Relaxed structures from a DFT study of Rh on Sc's site in Sc2O3 (Ia-3)

They can include metastable forms and reference structures, such as a clean host or a free molecule. Learned potentials proposed many of the starting structures, and made any amorphous part.

A periodic cell (O48RhSc31), relaxed in r2SCAN with forces of up to 0.15 eV/Å left:
80
Lattice="0 0 -9.8336 0 9.8336 0 9.8336 0 0" pbc="T T T"
Sc 7.384 2.085 -9.828
Sc 2.451 2.803 -9.819
O 3.533 1.292 -8.899
O 6.315 3.627 -8.899
O 1.394 6.213 -8.9
O 8.466 8.561 -8.922
O 8.919 1.364 -8.564
O 5.855 6.319 -8.553
O 0.934 3.534 -8.543
O 3.965 8.443 -8.547
O 1.271 8.919 -8.47
O 6.213 0.934 -8.439
O 3.626 3.981 -8.438
O 8.541 5.869 -8.449
Sc 0.006 7.386 -7.752
Sc 4.923 2.461 -7.731
Sc 2.803 0.013 -7.386
Sc 2.105 4.925 -7.375
Sc 7.022 4.924 -7.382
Sc 7.748 9.825 -7.388
Sc 0.015 2.45 -7.032
Sc 4.91 7.379 -7.028
O 1.294 0.934 -6.303
O 8.548 3.976 -6.323
O 3.625 5.858 -6.309
O 6.207 8.896 -6.318
O 3.98 1.395 -6.21
O 5.857 3.527 -6.21
O 0.935 6.317 -6.21
O 8.899 8.437 -6.216
O 8.444 1.29 -5.872
O 1.395 3.626 -5.857
O 6.306 6.207 -5.858
O 3.513 8.549 -5.86
Sc 0 0 -4.921
Sc 4.915 0 -4.919
Sc 2.461 2.105 -4.913
Sc 7.378 2.808 -4.925
Sc -0.001 4.916 -4.92
Sc 4.914 4.916 -4.918
Sc 2.453 7.025 -4.914
Sc 7.372 7.728 -4.926
O 6.317 1.285 -3.979
O 3.523 3.626 -3.979
O 8.436 6.205 -3.983
O 1.388 8.544 -3.968
O 0.934 1.396 -3.622
O 8.897 3.516 -3.628
O 3.974 6.306 -3.629
O 5.853 8.437 -3.63
O 3.624 0.937 -3.519
O 6.207 3.974 -3.529
O 1.282 5.856 -3.517
O 8.539 8.899 -3.535
Sc 4.92 2.455 -2.812
Sc 9.817 7.383 -2.806
Sc 2.808 4.91 -2.456
Sc 7.727 4.908 -2.463
Sc 7.029 9.819 -2.453
Sc 2.083 0.007 -2.448
Sc 9.825 2.446 -2.087
Sc 4.908 7.372 -2.109
O 8.559 0.915 -1.368
O 1.289 3.963 -1.39
O 6.205 5.853 -1.4
O 3.619 8.899 -1.397
O 5.866 1.39 -1.292
O 3.975 3.513 -1.286
O 8.895 6.3 -1.296
O 0.912 8.468 -1.274
O 1.365 1.273 -0.914
O 8.436 3.619 -0.937
O 3.515 6.208 -0.94
O 6.299 8.541 -0.941
Sc 4.916 0 -0.002
Rh 9.833 -0.001 -0.004
Sc -0.001 4.917 -0.003
Sc 4.914 4.917 -0.004
Sc 7.381 7.031 -0.019
Sc 2.447 7.747 -0.01

A periodic cell (O48RhSc31, charge +2, atomic moments summing to 2 μB), relaxed in r2SCAN:
80
Lattice="0 0 -9.8336 0 9.8336 0 9.8336 0 0" pbc="T T T"
Sc 7.349 2.107 -9.828
Sc 2.477 2.825 -9.792
O 8.514 8.607 -9.01
O 3.54 1.296 -8.904
O 6.321 3.626 -8.899
O 1.39 6.238 -8.897
O 9.002 1.319 -8.608
O 5.854 6.322 -8.558
O 0.931 3.543 -8.538
O 3.931 8.444 -8.548
O 1.227 9.003 -8.519
O 6.237 0.938 -8.444
O 3.626 3.982 -8.436
O 8.543 5.904 -8.448
Sc 4.93 2.471 -7.721
Sc 0.008 7.351 -7.729
Sc 2.823 0.04 -7.36
Sc 2.114 4.933 -7.364
Sc 7.025 4.933 -7.372
Sc 7.724 9.826 -7.353
Sc 0.041 2.476 -7.011
Sc 4.901 7.37 -7.03
O 1.296 0.931 -6.294
O 8.555 3.979 -6.325
O 3.622 5.863 -6.304
O 6.208 8.896 -6.325
O 3.98 1.397 -6.21
O 5.86 3.532 -6.213
O 0.935 6.323 -6.211
O 8.894 8.441 -6.243
O 8.443 1.29 -5.905
O 1.398 3.628 -5.854
O 6.301 6.211 -5.863
O 3.51 8.555 -5.858
Sc 4.915 0 -4.919
Sc 9.832 0 -4.92
Sc 2.47 2.114 -4.905
Sc 7.369 2.807 -4.934
Sc 4.915 4.916 -4.918
Sc 9.832 4.916 -4.92
Sc 2.463 7.027 -4.903
Sc 7.361 7.719 -4.935
O 6.321 1.278 -3.981
O 3.529 3.622 -3.975
O 8.434 6.205 -3.984
O 1.388 8.544 -3.934
O 0.937 1.391 -3.595
O 8.897 3.51 -3.627
O 3.972 6.301 -3.625
O 5.851 8.435 -3.629
O 3.623 0.937 -3.514
O 6.209 3.97 -3.534
O 1.277 5.854 -3.513
O 8.536 8.901 -3.544
Sc 4.929 2.463 -2.809
Sc 9.791 7.356 -2.826
Sc 2.107 0.006 -2.485
Sc 2.807 4.901 -2.466
Sc 7.717 4.9 -2.475
Sc 7.008 9.792 -2.479
Sc 9.824 2.482 -2.109
Sc 4.9 7.362 -2.117
O 1.289 3.929 -1.392
O 6.205 5.851 -1.401
O 3.594 8.896 -1.394
O 8.604 0.83 -1.32
O 5.9 1.39 -1.292
O 3.977 3.51 -1.28
O 8.899 6.29 -1.3
O 0.829 8.515 -1.231
O 8.439 3.594 -0.941
O 3.51 6.208 -0.939
O 6.292 8.536 -0.936
O 1.317 1.226 -0.828
Sc 4.916 0 -0.003
Rh 9.832 0 -0.003
Sc 4.915 4.917 -0.002
Sc 9.833 4.916 -0.003
Sc 7.355 7.009 -0.046
Sc 2.482 7.725 -0.011

A periodic cell (O48RhSc31, charge +4), relaxed in r2SCAN:
80
Lattice="0 0 -9.8336 0 9.8336 0 9.8336 0 0" pbc="T T T"
Rh 9.824 0.003 -9.831
Sc 7.324 2.131 -9.828
Sc 2.478 2.837 -9.787
O 8.503 8.63 -9.048
O 3.527 1.298 -8.9
O 6.312 3.627 -8.894
O 1.383 6.249 -8.894
O 9.038 1.323 -8.628
O 5.846 6.321 -8.557
O 0.922 3.54 -8.535
O 3.912 8.447 -8.548
O 1.196 9.046 -8.512
O 6.239 0.94 -8.441
O 3.617 3.984 -8.43
O 8.537 5.916 -8.445
Sc 4.926 2.481 -7.71
Sc 9.831 7.337 -7.707
Sc 2.114 4.939 -7.354
Sc 7.026 4.939 -7.365
Sc 2.825 0.045 -7.345
Sc 7.697 9.829 -7.335
Sc 0.037 2.489 -6.997
Sc 4.889 7.369 -7.037
O 1.286 0.932 -6.296
O 8.548 3.979 -6.318
O 3.615 5.864 -6.302
O 6.2 8.897 -6.32
O 3.972 1.403 -6.207
O 5.85 3.533 -6.209
O 0.927 6.323 -6.209
O 8.886 8.443 -6.249
O 8.435 1.288 -5.913
O 1.394 3.629 -5.851
O 6.293 6.212 -5.859
O 3.504 8.557 -5.856
Sc 4.906 0 -4.916
Sc 9.824 0.001 -4.917
Sc 2.469 2.123 -4.897
Sc 7.357 2.799 -4.935
Sc 4.906 4.918 -4.915
Sc 9.824 4.918 -4.916
Sc 2.457 7.037 -4.896
Sc 7.345 7.713 -4.935
O 6.308 1.278 -3.976
O 3.518 3.625 -3.972
O 8.421 6.208 -3.981
O 1.378 8.549 -3.921
O 0.928 1.394 -3.585
O 8.887 3.512 -3.623
O 3.964 6.305 -3.623
O 5.843 8.434 -3.625
O 3.614 0.939 -3.51
O 6.199 3.973 -3.529
O 1.266 5.856 -3.514
O 8.528 8.902 -3.538
Sc 4.924 2.469 -2.796
Sc 9.78 7.346 -2.835
Sc 2.116 0.007 -2.497
Sc 2.788 4.9 -2.465
Sc 7.701 4.897 -2.479
Sc 6.992 9.793 -2.487
Sc 9.818 2.498 -2.125
Sc 4.886 7.358 -2.121
O 1.277 3.922 -1.387
O 6.196 5.853 -1.403
O 3.575 8.9 -1.389
O 8.622 0.792 -1.325
O 5.903 1.391 -1.285
O 3.968 3.516 -1.275
O 8.892 6.298 -1.297
O 0.774 8.513 -1.204
O 8.432 3.588 -0.938
O 3.502 6.213 -0.936
O 6.288 8.54 -0.932
O 1.313 1.206 -0.785
Sc 4.907 0.002 0.001
Sc 4.905 4.919 0.001
Sc 9.825 4.918 0
Sc 7.336 7 -0.045
Sc 2.486 7.71 -0.005

A periodic cell (O48RhSc31, charge +4, atomic moments summing to 3.7 μB), relaxed in r2SCAN with forces of up to 0.11 eV/Å left:
80
Lattice="0 0 -9.8336 0 9.8336 0 9.8336 0 0" pbc="T T T"
Sc 7.343 2.118 -9.83
Sc 2.483 2.828 -9.784
O 8.521 8.62 -9.042
O 3.539 1.296 -8.904
O 6.325 3.626 -8.895
O 1.39 6.247 -8.894
O 9.037 1.311 -8.623
O 5.851 6.326 -8.561
O 0.931 3.541 -8.539
O 3.922 8.445 -8.549
O 1.211 9.038 -8.524
O 6.247 0.94 -8.444
O 3.628 3.984 -8.436
O 8.543 5.91 -8.448
Sc 4.933 2.47 -7.72
Sc 0.006 7.343 -7.717
Sc 2.828 0.05 -7.354
Sc 2.118 4.936 -7.364
Sc 7.035 4.936 -7.376
Sc 7.714 9.826 -7.345
Sc 0.051 2.483 -7.007
Sc 4.897 7.373 -7.04
O 1.297 0.931 -6.296
O 8.556 3.98 -6.33
O 3.624 5.866 -6.304
O 6.206 8.893 -6.328
O 3.983 1.399 -6.207
O 5.862 3.53 -6.212
O 0.938 6.325 -6.209
O 8.892 8.441 -6.25
O 8.444 1.29 -5.914
O 1.399 3.629 -5.853
O 6.302 6.208 -5.867
O 3.506 8.558 -5.857
Sc 4.915 -0.001 -4.919
Sc 9.832 0 -4.92
Sc 2.469 2.117 -4.902
Sc 7.371 2.796 -4.937
Sc 4.915 4.917 -4.918
Sc 9.833 4.916 -4.919
Sc 2.46 7.037 -4.901
Sc 7.363 7.716 -4.937
O 6.324 1.276 -3.982
O 3.528 3.625 -3.972
O 8.433 6.204 -3.985
O 1.386 8.544 -3.925
O 0.94 1.391 -3.589
O 8.894 3.508 -3.629
O 3.969 6.303 -3.627
O 5.849 8.434 -3.632
O 3.625 0.94 -3.511
O 6.206 3.967 -3.534
O 1.275 5.852 -3.509
O 8.535 8.902 -3.542
Sc 4.933 2.461 -2.799
Sc 9.781 7.35 -2.831
Sc 2.118 0.006 -2.493
Sc 2.797 4.898 -2.462
Sc 7.713 4.896 -2.474
Sc 7.004 9.782 -2.485
Sc 9.826 2.489 -2.122
Sc 4.897 7.362 -2.119
O 1.288 3.922 -1.391
O 6.202 5.849 -1.402
O 3.586 8.893 -1.393
O 8.619 0.796 -1.314
O 5.909 1.388 -1.291
O 3.979 3.507 -1.278
O 8.899 6.291 -1.3
O 0.794 8.522 -1.216
O 8.44 3.585 -0.944
O 3.507 6.207 -0.942
O 6.292 8.536 -0.935
O 1.311 1.213 -0.797
Sc 7.348 7.005 -0.055
Rh -0.001 0 -0.003
Sc 4.916 0 -0.002
Sc -0.001 4.916 -0.003
Sc 4.915 4.916 -0.003
Sc 2.488 7.715 -0.009

A periodic cell (O48RhSc31, charge -2, atomic moments summing to 2 μB), relaxed in r2SCAN with forces of up to 0.11 eV/Å left:
80
Lattice="0 0 -9.8336 0 9.8336 0 9.8336 0 0" pbc="T T T"
Sc 7.387 7.03 -9.831
Sc 2.444 7.734 -9.815
O 3.522 1.294 -8.894
O 6.299 3.623 -8.915
O 1.395 6.177 -8.911
O 8.281 8.457 -8.747
O 0.952 3.521 -8.551
O 6.177 0.935 -8.452
O 8.749 1.547 -8.471
O 8.541 5.8 -8.458
O 5.853 6.291 -8.546
O 4.035 8.451 -8.547
O 3.637 3.985 -8.444
O 1.377 8.746 -8.294
Sc 4.919 2.454 -7.742
Sc 9.809 7.394 -7.742
Sc 7.734 0.03 -7.401
Sc 2.103 4.919 -7.393
Sc 7.026 4.896 -7.396
Sc 2.807 9.823 -7.391
Sc 9.823 2.453 -7.04
Sc 4.94 7.387 -7.032
O 1.295 0.951 -6.324
O 8.541 3.986 -6.297
O 3.635 5.856 -6.323
O 6.213 8.906 -6.304
O 3.986 1.402 -6.207
O 5.857 3.52 -6.209
O 0.93 6.297 -6.22
O 8.905 8.444 -6.182
O 1.404 3.637 -5.86
O 6.319 6.203 -5.865
O 3.547 8.541 -5.859
O 8.452 1.299 -5.811
Sc 0.003 0.002 -4.926
Sc 4.921 0.002 -4.925
Sc 2.453 2.104 -4.926
Sc 7.388 2.812 -4.905
Sc 0.003 4.918 -4.924
Sc 4.922 4.919 -4.926
Sc 2.45 7.026 -4.948
Sc 7.386 7.735 -4.925
O 6.293 1.298 -3.993
O 3.523 3.635 -3.989
O 8.435 6.2 -3.995
O 1.388 8.541 -4.041
O 0.935 1.393 -3.67
O 8.909 3.539 -3.632
O 1.301 5.851 -3.554
O 3.982 6.316 -3.642
O 5.852 8.435 -3.645
O 3.626 0.93 -3.548
O 6.205 3.981 -3.526
O 8.545 8.888 -3.529
Sc 4.9 2.449 -2.82
Sc 0.014 7.383 -2.815
Sc 7.033 0.013 -2.461
Sc 2.814 4.938 -2.457
Sc 7.739 4.921 -2.46
Sc 2.104 9.812 -2.448
Sc 0.032 2.443 -2.111
Sc 4.923 7.384 -2.11
O 8.462 1.094 -1.561
O 1.299 4.037 -1.393
O 6.202 5.85 -1.409
O 1.096 8.285 -1.386
O 3.662 8.903 -1.401
O 5.804 1.386 -1.304
O 3.989 3.546 -1.305
O 8.891 6.317 -1.3
O 1.55 1.376 -1.099
O 6.318 8.543 -0.957
O 8.446 3.661 -0.942
O 3.542 6.213 -0.938
Sc 4.92 0.002 -0.01
Sc 7.397 2.103 -0.037
Sc 2.453 2.805 -0.024
Sc 0.002 4.918 -0.009
Sc 4.921 4.919 -0.008
Rh 9.825 9.822 -0.016

A periodic cell (O48RhSc31, charge -1, atomic moments summing to 1 μB), relaxed in r2SCAN:
80
Lattice="0 0 -9.8336 0 9.8336 0 9.8336 0 0" pbc="T T T"
Sc 7.374 2.11 -9.828
O 3.517 1.288 -8.899
O 6.291 3.631 -8.899
O 1.395 6.194 -8.905
O 8.415 8.56 -8.875
O 5.861 6.312 -8.555
O 0.942 3.526 -8.547
O 8.542 5.852 -8.453
O 3.99 8.444 -8.547
O 1.303 8.864 -8.454
O 6.17 0.927 -8.443
O 8.739 1.561 -8.446
O 3.622 3.973 -8.449
Sc 9.831 7.399 -7.759
Sc 4.909 2.453 -7.731
Sc 2.792 -0.001 -7.398
Sc 7.739 0.038 -7.393
Sc 2.102 4.917 -7.386
Sc 7.024 4.911 -7.387
Sc 9.819 2.463 -7.023
Sc 4.924 7.383 -7.035
O 1.284 0.939 -6.318
O 8.537 3.992 -6.299
O 3.632 5.852 -6.323
O 6.211 8.901 -6.316
O 3.971 1.392 -6.208
O 5.852 3.52 -6.209
O 0.932 6.311 -6.223
O 8.896 8.447 -6.218
O 1.402 3.635 -5.853
O 6.309 6.205 -5.866
O 3.529 8.541 -5.87
O 8.446 1.29 -5.809
Sc 2.45 2.097 -4.916
Sc 7.378 2.808 -4.911
Sc 4.917 4.915 -4.925
Sc 9.832 4.913 -4.924
Sc 2.454 7.018 -4.939
Sc 7.382 7.73 -4.933
Sc 0 9.829 -4.923
Sc 4.917 9.83 -4.924
O 6.305 1.285 -3.979
O 3.525 3.623 -3.984
O 8.43 6.192 -3.997
O 1.386 8.536 -4.041
O 0.936 1.381 -3.631
O 8.899 3.515 -3.625
O 3.978 6.306 -3.638
O 5.861 8.435 -3.639
O 3.623 0.926 -3.534
O 6.199 3.974 -3.525
O 1.295 5.835 -3.55
O 8.546 8.888 -3.53
Sc 4.91 2.442 -2.812
Sc 0.011 7.364 -2.827
Sc 2.806 4.914 -2.463
Sc 7.73 4.91 -2.464
Sc 2.094 9.79 -2.457
Sc 7.04 9.829 -2.449
Sc 0.001 2.427 -2.091
Sc 4.925 7.374 -2.118
O 8.531 0.961 -1.394
O 1.289 3.974 -1.395
O 6.209 5.852 -1.401
O 1.098 8.263 -1.406
O 3.664 8.901 -1.406
O 5.843 1.383 -1.3
O 3.972 3.516 -1.294
O 8.891 6.301 -1.302
O 1.417 1.266 -0.976
O 8.438 3.633 -0.945
O 3.542 6.194 -0.95
O 6.316 8.54 -0.95
Sc 2.44 2.788 -0.005
Sc 4.917 4.914 -0.006
Sc 9.832 4.913 -0.007
Sc 7.392 7.037 -0.013
Sc 2.46 7.717 -0.021
Rh 0.001 9.83 -0.006
Sc 4.915 9.83 -0.007

A periodic cell (O48RhSc31, charge +1, atomic moments summing to 1 μB), relaxed in r2SCAN with forces of up to 0.16 eV/Å left:
80
Lattice="0 0 -9.8336 0 9.8336 0 9.8336 0 0" pbc="T T T"
Sc 7.37 2.105 -9.815
Sc 2.458 2.813 -9.807
O 8.487 8.597 -8.97
O 3.533 1.294 -8.901
O 6.316 3.63 -8.893
O 1.394 6.226 -8.899
O 8.941 1.341 -8.573
O 5.857 6.323 -8.556
O 0.934 3.538 -8.542
O 3.934 8.445 -8.55
O 1.251 8.976 -8.519
O 6.217 0.938 -8.441
O 3.626 3.978 -8.441
O 8.545 5.895 -8.445
Sc 4.926 2.467 -7.72
Sc 0.01 7.376 -7.749
Sc 2.811 0.033 -7.369
Sc 7.73 0 -7.364
Sc 2.109 4.928 -7.373
Sc 7.029 4.93 -7.377
Sc 0.018 2.464 -7.027
Sc 4.902 7.374 -7.033
O 1.29 0.938 -6.3
O 8.55 3.979 -6.319
O 3.624 5.86 -6.308
O 6.202 8.892 -6.321
O 3.975 1.398 -6.206
O 5.86 3.531 -6.209
O 0.933 6.323 -6.215
O 8.896 8.442 -6.234
O 8.444 1.29 -5.882
O 1.392 3.626 -5.86
O 6.303 6.209 -5.864
O 3.511 8.554 -5.863
Sc -0.001 0 -4.918
Sc 4.916 0 -4.919
Sc 2.46 2.112 -4.904
Sc 7.374 2.805 -4.927
Sc 4.916 4.917 -4.92
Sc 9.832 4.916 -4.919
Sc 2.457 7.027 -4.913
Sc 7.37 7.721 -4.934
O 6.322 1.279 -3.976
O 3.531 3.624 -3.975
O 8.438 6.207 -3.98
O 1.389 8.542 -3.957
O 0.934 1.392 -3.604
O 8.897 3.51 -3.624
O 3.97 6.301 -3.629
O 5.856 8.435 -3.633
O 3.63 0.941 -3.518
O 6.207 3.973 -3.53
O 1.282 5.855 -3.519
O 8.541 8.896 -3.538
Sc 4.93 2.457 -2.805
Sc 9.811 7.369 -2.812
Sc 2.1 0.001 -2.476
Sc 2.8 4.902 -2.463
Sc 7.723 4.905 -2.466
Sc 7.019 9.8 -2.469
Sc 9.82 2.457 -2.089
Sc 4.907 7.366 -2.118
O 1.285 3.938 -1.392
O 6.205 5.855 -1.399
O 3.613 8.894 -1.399
O 8.581 0.855 -1.319
O 5.897 1.387 -1.287
O 3.974 3.511 -1.282
O 8.898 6.296 -1.297
O 0.89 8.493 -1.265
O 1.343 1.235 -0.869
O 8.437 3.607 -0.94
O 3.515 6.202 -0.947
O 6.299 8.539 -0.937
Rh -0.001 0 0
Sc 4.917 4.917 -0.002
Sc 9.831 4.916 -0.002
Sc 7.373 7.019 -0.032
Sc 2.463 7.728 -0.024
Sc 4.915 9.832 -0.003

A periodic cell (O48RhSc31, charge +3, atomic moments summing to 2.8 μB), relaxed in r2SCAN:
80
Lattice="0 0 -9.8336 0 9.8336 0 9.8336 0 0" pbc="T T T"
Sc 7.336 2.124 -9.831
Sc 2.485 2.834 -9.787
O 8.521 8.625 -9.039
O 3.537 1.295 -8.906
O 6.322 3.627 -8.899
O 1.387 6.25 -8.893
O 9.041 1.309 -8.627
O 5.855 6.322 -8.561
O 0.928 3.537 -8.539
O 3.918 8.446 -8.547
O 1.211 9.035 -8.526
O 6.249 0.942 -8.449
O 3.626 3.981 -8.436
O 8.544 5.915 -8.45
Sc 4.936 2.476 -7.714
Sc 0.004 7.338 -7.712
Sc 2.119 4.937 -7.36
Sc 7.031 4.935 -7.37
Sc 2.834 0.05 -7.348
Sc 7.707 9.828 -7.339
Sc 0.048 2.49 -6.999
Sc 4.896 7.365 -7.034
O 1.295 0.931 -6.297
O 8.557 3.979 -6.323
O 3.621 5.864 -6.303
O 8.89 8.446 -6.252
O 6.204 8.896 -6.326
O 3.98 1.4 -6.207
O 5.863 3.533 -6.214
O 0.935 6.324 -6.208
O 8.446 1.288 -5.917
O 1.399 3.628 -5.855
O 6.3 6.211 -5.867
O 3.51 8.559 -5.86
Sc -0.001 0 -4.918
Sc 4.916 0 -4.92
Sc 2.474 2.121 -4.899
Sc 7.365 2.801 -4.938
Sc 4.916 4.917 -4.92
Sc 9.832 4.917 -4.919
Sc 2.466 7.031 -4.902
Sc 7.356 7.713 -4.939
O 6.322 1.274 -3.979
O 3.533 3.622 -3.972
O 8.432 6.206 -3.985
O 1.386 8.543 -3.92
O 0.941 1.388 -3.586
O 8.896 3.509 -3.631
O 3.968 6.299 -3.624
O 5.85 8.433 -3.631
O 3.627 0.937 -3.513
O 6.21 3.969 -3.535
O 1.275 5.856 -3.515
O 8.536 8.902 -3.541
Sc 4.936 2.466 -2.804
Sc 9.782 7.344 -2.841
Sc 2.123 0.007 -2.5
Sc 2.798 4.896 -2.469
Sc 7.713 4.897 -2.478
Sc 6.996 9.783 -2.49
Sc 9.827 2.495 -2.127
Sc 4.897 7.357 -2.123
O 1.287 3.918 -1.387
O 6.205 5.851 -1.403
O 3.581 8.891 -1.391
O 8.621 0.797 -1.312
O 5.914 1.386 -1.29
O 3.976 3.512 -1.278
O 8.903 6.296 -1.299
O 0.79 8.525 -1.211
O 8.444 3.583 -0.946
O 3.509 6.205 -0.941
O 6.295 8.537 -0.932
O 1.309 1.208 -0.799
Sc 7.346 6.997 -0.052
Rh 9.832 0 -0.001
Sc 4.916 4.917 -0.002
Sc 9.831 4.917 -0.002
Sc 2.496 7.709 -0.007
Sc 4.915 9.832 -0.003

A periodic cell (O48RhSc31, charge -4), relaxed in r2SCAN with forces of up to 0.12 eV/Å left:
80
Lattice="0 0 -9.8336 0 9.8336 0 9.8336 0 0" pbc="T T T"
Sc 0.008 4.891 -9.807
Sc 4.958 4.919 -9.831
Sc 2.421 7.75 -9.785
Sc 4.901 9.83 -9.812
O 3.499 1.299 -8.854
O 6.304 3.608 -8.914
O 1.413 6.163 -8.882
O 8.32 8.374 -8.666
O 0.995 3.515 -8.521
O 5.863 6.284 -8.531
O 4.029 8.45 -8.51
O 6.131 0.937 -8.393
O 8.741 1.672 -8.411
O 3.661 4 -8.428
O 8.559 5.779 -8.449
O 1.388 8.738 -8.26
Sc 4.934 2.453 -7.725
Sc 0.019 7.389 -7.719
Sc 7.765 0.075 -7.478
Sc 2.131 4.913 -7.373
Sc 7.041 4.886 -7.413
Sc 2.803 9.809 -7.367
Sc 9.832 2.484 -7.002
Sc 4.96 7.385 -7.023
O 1.307 0.968 -6.323
O 8.551 4.013 -6.265
O 3.651 5.855 -6.303
O 6.234 8.905 -6.306
O 4.003 1.395 -6.188
O 5.875 3.515 -6.194
O 0.96 6.304 -6.197
O 8.937 8.45 -6.182
O 6.331 6.193 -5.857
O 8.468 1.308 -5.8
O 1.431 3.66 -5.825
O 3.557 8.534 -5.828
Sc 0.001 0.009 -4.927
Sc 2.479 2.097 -4.923
Sc 7.406 2.796 -4.873
Sc 4.941 4.913 -4.914
Sc 0.012 4.959 -4.895
Sc 2.445 7.034 -4.91
Sc 7.404 7.751 -4.942
Sc 4.955 9.83 -4.9
O 6.282 1.299 -4.004
O 3.54 3.624 -3.973
O 8.434 6.221 -3.972
O 1.376 8.547 -4.017
O 0.968 1.411 -3.693
O 8.945 3.577 -3.635
O 3.976 6.297 -3.639
O 5.854 8.401 -3.619
O 8.528 8.906 -3.611
O 3.632 0.911 -3.538
O 6.222 3.969 -3.516
O 1.304 5.867 -3.521
Sc 4.92 2.411 -2.812
Sc 9.78 7.474 -2.731
Sc 2.824 4.943 -2.442
Sc 7.762 4.904 -2.445
Sc 2.083 9.821 -2.405
Sc 7.06 9.722 -2.332
Sc 0.116 2.49 -2.143
Sc 4.873 7.377 -2.088
O 8.468 1.264 -1.859
O 1.339 4.075 -1.354
O 6.214 5.823 -1.423
O 1.117 8.287 -1.35
O 3.623 8.92 -1.38
O 5.775 1.341 -1.298
O 4.016 3.549 -1.295
O 8.929 6.246 -1.296
O 1.603 1.428 -1.12
O 8.482 3.662 -0.929
O 3.539 6.21 -0.917
O 6.096 8.418 -0.86
Rh 8.75 9.593 -0.439
Sc 7.444 2.027 -0.091
Sc 7.432 7.068 -0.071
Sc 2.479 2.81 -0.013

A periodic cell (O48RhSc31, charge -3, atomic moments summing to 1 μB), relaxed in r2SCAN with forces of up to 0.10 eV/Å left:
80
Lattice="0 0 -9.8336 0 9.8336 0 9.8336 0 0" pbc="T T T"
Sc 4.897 -0.001 -9.827
Sc 0.011 4.9 -9.826
Sc 2.394 7.783 -9.808
O 3.512 1.3 -8.877
O 6.317 3.602 -8.936
O 1.397 6.184 -8.909
O 8.214 8.39 -8.629
O 0.982 3.521 -8.538
O 8.554 5.792 -8.469
O 5.854 6.279 -8.544
O 4.014 8.449 -8.536
O 6.163 0.923 -8.431
O 8.749 1.596 -8.421
O 3.661 3.998 -8.436
O 1.366 8.746 -8.272
Sc 4.937 2.449 -7.746
Sc 9.83 7.397 -7.716
Sc 7.741 0.077 -7.381
Sc 2.123 4.928 -7.395
Sc 7.039 4.889 -7.42
Sc 2.798 9.816 -7.382
Sc 0.004 2.477 -7.026
Sc 4.955 7.39 -7.039
O 1.31 0.972 -6.33
O 8.554 4.009 -6.287
O 3.646 5.866 -6.32
O 6.223 8.915 -6.292
O 4.01 1.396 -6.204
O 5.874 3.518 -6.213
O 0.949 6.311 -6.211
O 8.931 8.461 -6.172
O 6.33 6.2 -5.874
O 8.474 1.313 -5.791
O 1.43 3.665 -5.848
O 3.556 8.544 -5.846
Sc 0.02 0.015 -4.925
Sc 4.943 0.005 -4.901
Sc 2.487 2.115 -4.941
Sc 7.401 2.81 -4.89
Sc 4.938 4.921 -4.932
Sc 0.014 4.95 -4.914
Sc 2.455 7.041 -4.927
Sc 7.397 7.743 -4.937
O 6.304 1.298 -3.998
O 3.549 3.634 -3.984
O 8.437 6.217 -3.987
O 1.391 8.55 -4.014
O 0.975 1.426 -3.702
O 8.934 3.569 -3.645
O 3.986 6.31 -3.65
O 5.864 8.419 -3.62
O 8.542 8.898 -3.598
O 3.645 0.937 -3.542
O 6.221 3.978 -3.531
O 1.306 5.876 -3.533
Sc 4.936 2.428 -2.814
Sc 9.805 7.447 -2.767
Sc 2.829 4.947 -2.456
Sc 7.759 4.907 -2.459
Sc 2.095 0.022 -2.431
Sc 7.068 9.746 -2.376
Sc 0.112 2.503 -2.148
Sc 4.878 7.383 -2.094
O 8.55 1.17 -1.75
O 1.337 4.077 -1.372
O 6.208 5.835 -1.429
O 3.611 8.913 -1.395
O 5.837 1.347 -1.3
O 4.017 3.545 -1.305
O 8.931 6.243 -1.315
O 1.015 8.419 -1.343
O 1.587 1.436 -1.126
O 8.475 3.646 -0.947
O 3.525 6.222 -0.93
O 6.157 8.469 -0.895
Rh 8.89 9.41 -0.438
Sc 7.468 2.046 -0.067
Sc 7.414 7.03 -0.069
Sc 2.473 2.813 -0.022
Sc 4.941 4.921 -0.007
